With PBE, we obtain for tetragonal lead zirconate titanate 50/50 (Pb₂ZrTiO₆) (P4/mmm) (lattice fixed to that of Ba₂ZrTiO₆) a theoretical Eg (direct) of 1.724 eV.

With AM05, we obtain for Ba3SnTi2O9 (P4/mmm) a theoretical Eg (direct) of 1.887 eV.

With vdW-DF2, we obtain for monoclinic InGa₃O₆ (Cm) (under uniaxial strain of -3% in the [100] direction, other dimensions fixed) a theoretical Eg (direct) of 1.239 eV. Measurements on In0.5Ga1.5O3 (alloy, monoclinic beta-Ga2O3 type (dominant), C2/m) find a band gap of 4.55 eV (film).

With r2SCAN, we obtain for layered hexagonal aluminium nitride (+0.75% equibiaxial strain in (10-10)) a theoretical Eg (direct) of 3.947 eV. Experiment gives AlN (F-43m) a smallest direct gap of 5.93 eV (film, spectroscopic ellipsometry).

With PBE0@PBE, we obtain for rhombohedral InGaO₃ (R32) a theoretical Eg (direct) of 4.080 eV. Experiment gives InGaO3 (β-Ga2O3 type, C2/m) a band gap of 3.3 eV (approximate).

With HSE06@PBE, we obtain for tetragonal HfZr₂SiO₈ (I-4) (pressurized to 5 GPa) a theoretical Eg (direct) of 6.290 eV.

With HSE06@PBE, we obtain for orthorhombic Ba₃P₄ (Fdd2) a theoretical Eg (direct) of 1.073 eV.

Calculations on monoclinic CdHgZnS₃ (Cm) with HSE06@PBE yield a theoretical Eg (direct) of 1.632 eV.

Calculations on tetragonal hafnium zirconate (HfZrO₄) (P-4m2) (-0.8% equibiaxial strain in (001)) with PBE yield a theoretical Eg (direct) of 4.402 eV.

Calculations on Ag3Bi2SbS6 (P-3m1) (at 3 GPa) with RPBE+D3 yield a theoretical Eg (direct) of 0.868 eV.

With HSE06, we obtain for hexagonal ScTlS₂ (P6₃/mmc) (+2% equibiaxial strain in (10-10)) a theoretical Eg (direct) of 2.772 eV.

Calculations on tetragonal HfZr₃O₈ (P4/mmm) (pressurized to 7.5 GPa) with PBEsol yield a theoretical Eg (direct) of 3.427 eV.